## tetragonal CeCu2Si2 (I4/mmm, no. 139)
AM05 results
lattice parameter a: 4.027 Å
unit cell dimension c: 9.706 Å
experimental value: a = 4.103, c = 9.926 Å (ThCr2Si2 type, polycrystal, cast sample, <200 ppm Fe, X-ray Guinier powder)

## cubic LiZnN (F-43m, no. 216), at the r2SCAN geometry
HSE06 results
calculated energy gap: 1.89 eV
experimental value: band gap 1.91 eV (at an unstated temperature)

## antifluorite K2S, at the r2SCAN+rVV10 geometry
evGW0 results
calculated energy gap: 4.65 eV

## CaCu5-type LaNi5
HSEsol results
heat of formation: -0.29 eV/atom
experimental value: formation enthalpy -157.8 kJ/mol, or -0.2726 eV/atom (298 K, direct reaction calorimetry)

## cubic YbP (Fm-3m, no. 225)
AM05 results
spin moment of ytterbium: 0.00 μB
experimental value: ordered moment 0.79 μB (for Yb)

## marcasite CrSb2
MS2 results
cell volume per atom: 22.5 A^3/atom
experimental value: volume 22.59 Å³/atom (diffraction)

## cubic GeTe (Fm-3m)
LDA results
lattice parameter a: 5.863 Å
experimental value: a = 6.01 Å (β, rock-salt, high-temperature phase, stable above 630-700 K)

## alpha-La
vdW-DF2 results
bulk elastic modulus: 27 GPa
experimental value: bulk modulus 27.9 GPa (α, 298 K)

## chalcopyrite ZnSnP2 (I-42d, no. 122)
r2SCAN+D3 results
elastic stiffness constant C33: 117 GPa
elastic stiffness constant C44: 58.2 GPa
elastic stiffness constant C66: 57.9 GPa

## langbeinite-type Tl2Cd2(SO4)3
optB86b-vdW results
lattice parameter a: 10.346 Å
experimental value: a = 10.421 Å (295 K, diffraction)

## cubic Pd2HfGa (Fm-3m, no. 225)
PET-OMATPES (a learned potential that was trained on r2SCAN), at its own relaxed structure and not DFT's results
heat of formation: -0.75 eV/atom

## orthorhombic Fe4O5 (Cmcm, no. 63)
r2SCAN+U results
spin moment of iron: 3.96 μB
spin moment of oxygen: 0.07 μB

## orthorhombic Ba3GeS5 (Pnma, no. 62)
PBEsol results
heat of formation: -1.66 eV/atom

## perovskite RbMnF3
HSEsol results
calculated energy gap: 5.31 eV

## infinite-layer LaNiO2
HSEsol results
calculated energy gap: 0.00 eV

## tetragonal BaMoO4
r2SCAN results
elastic stiffness constant C33: 85.5 GPa
elastic stiffness constant C44: 28.4 GPa
elastic stiffness constant C66: 33.9 GPa